DFT results

formula & space group & system & functional & remark & calculated E$_g$ [eV] & measured \\
\hline
Ge7Sb & R3m & - & LDA (VWN) & - & 0.00 & - \\
cubic SrTiO3 & Pm-3m & - & mBEEF & - & 2.33 & band gap 3.25 eV (perovskite, ellipsometry) \\
Cs2HgSnTe4 & I-42m & (100) surface, 9.0 Å film & DFT-PBEsol & - & 1.19 & - \\
BaMg2S3 & Immm & (010) surface, 10.3 Å film & DFT-HSE06 & - & 3.08 & - \\
YPt$_3$As & I4mm, no. 107 & - & HISS & - & 0.00 & - \\
CaYAgAl & F-43m, no. 216 & (110) surface plane, thickness t = 10.2 Å & DFT-PBEsol & - & 0.00 & - \\
MnPbTeO$_6$ & P312, no. 149 & (11-20) surface plane, thickness t = 5.1 Å & HISS & not the ground state & 3.17 & - \\
La$_3$GaO & P4/mmm, no. 123 & - & OFR2 & - & 0.00 & - \\